First-principles data

Crystal & Symmetry & Case & Functional & Volume per atom [A^3/atom] & lab value \\
\hline
shandite-type Ni3Sn2S2 & R-3m & at 5 GPa & MACE-MPA-0 (machine-learned potential) & 16 & Ni3Sn2S2 (R-3m) at ambient pressure: volume 16.19 Å³/atom (diffraction) \\
trigonal NbMoS3Se & P3m1 & - & DFT (LDA) & 18 & - \\
trigonal Ge5Si & P3m1 & - & DFT (PBEsol) & 22 & - \\
BaSrZr2S6 & P-6m2 & at 0.5 GPa & PET-OMat-S (machine-learned potential) & 25 & - \\
tetragonal hafnium zirconium oxide (Hf3ZrO8) & I-42m & - & SevenNet-l3i5 (machine-learned potential) & 11 & - \\
tetragonal BSbO4 & I4_1/amd & - & DFT (PBEsol) & 9 & - \\
CuPt-ordered InGaP2 & - & - & PW91 & 24 & - \\
orthorhombic tantalum tungsten telluride (TaW3Te8) & Imm2 & - & DFT (LDA) & 24 & - \\
tetragonal hafnium zirconium copper silicide (HfZrCu2Si4) & P4mm & +2% equibiaxial strain in (001) & PET-OMat-S (machine-learned potential) & 16 & - \\
trigonal Sr4AlGa3Si4H4 & P3m1 & - & MACE-MPA-0 (machine-learned potential) & 19 & - \\
orthorhombic lanthanum tantalum oxide (La3TaO7) & Cmmm & +0.5% equibiaxial strain in (001) & MACE-MPA-0 (machine-learned potential) & 16 & - \\
orthorhombic CdBeZn2Se2Te2 & Cmm2 & - & SevenNet-0+D3(BJ) (machine-learned potential) & 25 & - \\
cubic Lu-Sc-Ag compound Lu3ScAg4 & Im-3m & - & DFT (PBE) & 22 & - \\
Ca4FeWO8 & Cmmm & - & PBE+U & 14 & - \\
hexagonal tantalum niobium nitride (TaNbN2) & P-6m2 & - & vdW-DF-cx & 11 & - \\
orthorhombic Ti4O7Te & Pmm2 & - & DFT (PBEsol) & 14 & - \\